First-principles data

With r²SCAN, we obtain for trigonal Y2CmN3 (P-3m1) a volume-normalised absorption cross-section of a small spherical particle in water over 400–700 nm of 11 μm²/μm³ and a volume-normalised absorption cross-section of a small spherical particle in water over 700–1350 nm of 5.1 μm²/μm³.

With r²SCAN, we obtain for tetragonal Sc4RuIr3 (I4/mmm) a ⟨q_Bader⟩(Sc) of 1.59 e, a ⟨q_Bader⟩(Ru) of -1.21 e and a ⟨q_Bader⟩(Ir) of -1.72 e.

Calculations on monoclinic Bi2PdZrO6 (C2) with r²SCAN yield an elastic stiffness constant C11 of 142 GPa, an elastic stiffness constant C12 of 57.0 GPa, an elastic stiffness constant C13 of 71.5 GPa, an elastic stiffness constant C22 of 143 GPa, an elastic stiffness constant C23 of 137 GPa and an elastic stiffness constant C33 of 219 GPa.

Calculations on trigonal Ba6RhPtAg (P-31c) with r²SCAN yield a formation enthalpy of -0.38 eV per atom.

With r²SCAN, we obtain for tetragonal LaGaO3 (P4/mbm) a volume of 11.8 Å^3/atom. As measured, LaGaO3 (Pnma) has a volume of 11.74 Å³/atom (diffraction).

Calculations on hexagonal K3EuSi2O7 (P63/mmc) with HSE06 yield a calculated smallest valence-to-conduction band separation at the same k-point of 3.51 eV.

With r²SCAN, we obtain for monoclinic Cs2KTlF6 (C2/m) a Tl 6p orbital occupancy per atom of 0.6, a centre of gravity of the occupied Tl 6p states with respect to the top of the valence band of -2.25 eV, a F 2p orbital occupancy per atom of 5.7 and a centre of gravity of the occupied F 2p states with respect to the top of the valence band of -1.00 eV.

With r2SCAN+U+rVV10, we obtain for monoclinic MnGeO2Br (P21/m) an electron band mass of 3.30 mₑ.